Computed values

| compound | case | experiment | method | cell volume per atom [Å³/atom] |
|---|---|---|---|---|
| rock-salt AlN | (110)-plane biaxial strain: -2% | unstrained AlN (P63mc): volume 10.43 Å³/atom (diffraction) | DFT (LDA) | 7.8 |